Simulation summary

## La2ScAlO6 (space group P4/mmm, No. 123), at a pressure of 7.5 GPa
GGA-PBEsol results
volume: 11.4 Å³/atom

## MoSSe, two-dimensional crystal
r²SCAN results
electron band mass: 0.47 m₀

## InGaAs2 (space group P-4m2, No. 115), fixed InGaSb2 cell
LDA results
second-order elastic constant C44: 29.45 GPa
ν (Hill average): 0.056
isotropic aggregate VP: 3.470 km s⁻¹
vt (polycrystal): 2.379 km s⁻¹
Debye temperature derived from elastic moduli: 247.3 K

## CoCu (space group Pmmn, No. 59), fixed PtCu cell
GGA-PBEsol results
density of states within about 0.2 eV of the Fermi energy: 1.037 states/eV per atom
spin polarization near the Fermi level: -67.70 %
largest single-site spin moment (m_max): 1.750 Bohr magnetons
direction-averaged Drude plasma frequency: 5.902 eV
directionally averaged resistivity–mean free path product: 8.018 10⁻¹⁶ Ω m²

## LaSi2TaO8 (space group I-4m2, No. 119)
B3LYP results
theoretical bandgap energy: 4.78 eV

## CoNiC2 (space group P4/mmm, No. 123), fixed CoNiB2 cell
GGA-PBE results
total magnetic moment per atom: 0.23 μB/atom

## ScAlSi2O7 (space group C2), -0.75% biaxial strain in the (100) plane
SevenNet-l3i5 (machine-learned potential) results
volume: 10.6 Å³/atom

## Sc2Nb2AuCu (space group Cm, No. 8), -1.5% (001) biaxial strain
GGA-PBEsol results
volume: 17.5 Å³/atom

## MnCu2Al Heusler alloy (space group Fm-3m)
PET-OMat-S (machine-learned potential) results
volume: 13.0 Å³/atom
measured: volume 13.17 Å³/atom (diffraction)

## ZrRu2Nb2N5 (space group Imm2, No. 44)
PET-OMat-S (machine-learned potential) results
formation energy per atom: -0.53 eV/atom

## Hf4Al2CN (space group P-3m1, No. 164)
PET-MAD-S 1.6 (machine-learned potential) results
volume: 16.0 Å³/atom

## GaAlNAs (space group P3m1, No. 156), +0.8% (0001) biaxial strain
GGA-PBEsol results
a-axis lattice constant: 3.548 Å
lattice parameter c: 5.958 Å
mass density: 4.745 g/cm^3
average nearest-neighbor distance: 2.088 Å
distance from gallium to the closest atom in its first coordination shell: 1.969 Å
d_max from Ga to its first coordination shell: 1.969 Å

## CoAg (space group R-3m, No. 166), at a pressure of 12 GPa
GGA-PBE results
Fermi-level density of states: 1.026 states/eV per atom
⟨vF⟩: 3.550 10⁵ m/s
spin polarization near the Fermi level: -72.38 %
largest single-site spin moment (m_max): 1.729 Bohr magnetons

## ZnC2Se2 (space group Pc)
GGA-PBEsol results
volume: 15.1 Å³/atom

## NiAl3 (space group R-3m), +0.75% biaxial strain in the (0001) plane
LDA results
theoretical bandgap energy: 0.00 eV
measured: unstrained NiAl3 (Pnma): band gap 0 eV (metallic, no gap)

## rutile ZnF2 (space group P42/mnm, No. 136)
MACE-MPA-0 (machine-learned potential) results
volume: 12.3 Å³/atom
measured: volume 11.56 Å³/atom (293 K, diffraction)